Compound, Space group, Method, Result, experiment
Mn2VGa, #225, r2SCAN, lightness (L*) 74; colour parameter a* 2; b* -2; C* (CIELAB color) 3, -
Na3AgNp2Te6, C2/m, r²SCAN+rVV10, d_NN(Np–Te) 3.05 Å; d_NN(Ag–Te) 3.10 Å; d_NN(Na–Te) 3.18 Å, -
K2SrUTe4, #10, r²SCAN+rVV10 shifted to the HSE06 gap, "refractive index in the long-wavelength limit 2.32; high-frequency dielectric constant 5.39; RI at 589 nm 2.59; Δn(λ → ∞) 0.184; 589 nm birefringence 0.374; E_onset (direct absorption, α = 1/μm) 2.03 eV", -
C6H4CuN4O2, #14, r²SCAN+rVV10, volume per atom 10 Å³ per atom, "volume 10.88 Å³/atom (293 K, diffraction)"